{"compound": "Ac3PbC", "space_group": "Pm-3m", "method": "r2SCAN+rVV10", "magnetic moment [μB per atom]": 0.00}
{"compound": "LaCuOTe", "space_group": "P4/nmm", "system": "(102) surface", "method": "r2SCAN+rVV10", "surface energy σ [J/m2]": 0.65}
{"compound": "ScTiO", "space_group": "P4/nmm", "method": "r2SCAN+DMFT at 600 K with no U on the anions", "DMFT optical spectral weight below 0.5 eV relative to band theory [%]": 97, "daylight transmittance of a 10 nm film of the metal from dynamical mean-field theory [%]": 48, "flat-surface solar absorptivity calculated by DMFT [%]": 46.2, "DMFT absorption coefficient at 5000 nm [per μm]": 33.7, "DMFT reflectance at 5000 nm [%]": 90, "paramagnetic gap from the DMFT optics calculation [eV]": 0.0}
{"compound": "MgHg4Te5", "space_group": "I-4", "system": "temperature: 300", "method": "HSE", "lattice thermal cond. κ_latt ∥ c (T = 300 K, HSE06, Boltzmann eq.) [W/m-K]": 0.91}
{"compound": "Co5Si2B", "space_group": "I4/mcm", "method": "Meep, on r2SCAN", "WGP extinction ratio at 248 nm [dB]": 38.6, "transmittance of the wire-grid polariser at a wavelength of 248 nm [%]": 43}
{"compound": "half-Heusler HoPtSb", "method": "r2SCAN+rVV10", "density [g/cm3]": 11.54, "decomposition energy (negative if stable) [meV atom⁻¹]": -183}
{"compound": "PbZrO4", "space_group": "P2/c", "system": "(11-1) surface", "method": "r²SCAN", "surface energy σ [J/m2]": 1.06}
{"compound": "Sc2MoO6", "space_group": "P321", "system": "temperature: 300", "method": "Boltzmann equation in r2SCAN", "lattice thermal conductivity (κ_xx + κ_yy + κ_zz)/3 at 300 K in r2SCAN [W/m-K]": 3.05, "smallest eigenvalue of the κ_L tensor at 300 K (r2SCAN-BTE) [W/m-K]": 2.90, "anisotropy factor κ_lat(max)/κ_lat(min) at T = 300 K from the BTE with the r2SCAN meta-GGA": 1.16, "r2SCAN average phonon linewidth-to-frequency ratio at 300 K [%]": 3.8, "ratio of coherence conductivity κ_c to total lattice thermal conductivity κ_L at 300 K (BTE with the r2SCAN functional) [%]": 24.84}
{"compound": "CuAlTe2", "space_group": "I-42d", "system": "(110) surface", "method": "r²SCAN", "surface energy σ [J/m2]": 0.39}
{"compound": "ZrOTe", "space_group": "P4/nmm", "method": "an optimally tuned hybrid (PBE-based)", "tuned short-range Fock exchange fraction α [%]": 27.0, "spatial spread of the Wannier orbital on which the hybrid functional is tuned [Å²]": 3.30}
{"compound": "LaRhPdGe2", "space_group": "P4/nmm", "method": "PBEsol with the coupling to phonons", "γ [mJ/(mol K²)]": 12.57}
{"compound": "fergusonite yttrium orthotantalate", "space_group": "C2/c", "method": "HSE", "volume per atom [Å3/atom]": 12.2, "experiment": "YTaO4 (P2/c): volume 12.21 Å³/atom (diffraction)"}
{"compound": "protactinium(V) chloride", "space_group": "C2/c", "method": "rev-vdW-DF2", "magnetic moment [μB per atom]": 0.00}
{"compound": "Ba4Sn2Bi5", "space_group": "P2/m", "method": "r2SCAN, for the best-conducting or the mean polarisation", "energy of the lowest-lying plasmon mode for the most conducting or the mean polarization [eV]": 10.32}
{"compound": "Zr4GeC3", "space_group": "P63/mmc", "system": "(0001)-oriented surface", "method": "r²SCAN", "surface energy σ [J/m2]": 2.00}
{"compound": "Mg2CdZn2Se5", "space_group": "C2", "system": "temperature: 900, bands: hse06, carriers: electrons, doping: 19", "method": "strained cells' stresses (r2SCAN)", "longitudinal modulus used as AMSET input [GPa]": 83}
{"compound": "GdNbRu2", "space_group": "Fm-3m", "method": "r²SCAN", "bulk modulus B_0 [GPa]": 176}
{"compound": "MgHg2Se3", "space_group": "Imm2", "system": "(130)-oriented surface", "method": "r2SCAN+rVV10", "surface energy σ [J/m2]": 0.40}
{"compound": "aluminium antimonide", "method": "r2SCAN with independent particles and HSE06's gap", "variation of the optical absorption onset with polarisation [eV]": 0.00, "electronic contribution to the relative permittivity at the independent-particle level": 9.97, "photovoltaic efficiency limit for an absorber thickness of 500 nm [%]": 11.8, "absorption coefficient at 589 nm [per μm]": 0.00, "experiment": "electronic permittivity 10.24 (zincblende, from refractive index)"}
{"compound": "Sc3AsSe2", "space_group": "Immm", "method": "r²SCAN", "magnetic moment [μB per atom]": 0.00}
{"compound": "Y5SbTe4", "space_group": "I4/mmm", "method": "r2SCAN, from the Fermi surface", "average unscreened plasma frequency [eV]": 3.72}
{"compound": "NaGdTiO4", "space_group": "Pbcm", "method": "r2SCAN+U", "largest site-resolved magnetic moment [μB]": 6.83, "μ_0M_s [T]": 0.00, "energy of the lowest non-ferromagnetic order relative to the ferromagnetic state [meV per magnetic atom]": -3}
{"compound": "Ga4TeSe3", "space_group": "P63mc", "method": "Boltzmann equation in r2SCAN+rVV10", "ratio of coherence conductivity κ_c to total lattice thermal conductivity κ_L at 300 K (BTE with the r2SCAN functional) [%]": 0.28, "anisotropy factor κ_lat(max)/κ_lat(min) at T = 300 K from the BTE with the r2SCAN meta-GGA": 22.09, "smallest eigenvalue of the κ_L tensor at 300 K (r2SCAN-BTE) [W/m-K]": 0.82, "mean relative spectral width of the phonon modes at 300 K from Boltzmann transport theory at the r²SCAN level [%]": 0.77, "directionally averaged lattice thermal conductivity κ_L at 300 K from the r2SCAN phonon BTE [W/m-K]": 12.36}
{"compound": "Ta4Ru", "space_group": "R-3m", "system": "spin-orbit: if heavy", "method": "the bands' velocities (r2SCAN, with PBEsol's spin-orbit correction)", "ħω_p (r²SCAN) [eV]": 5.05}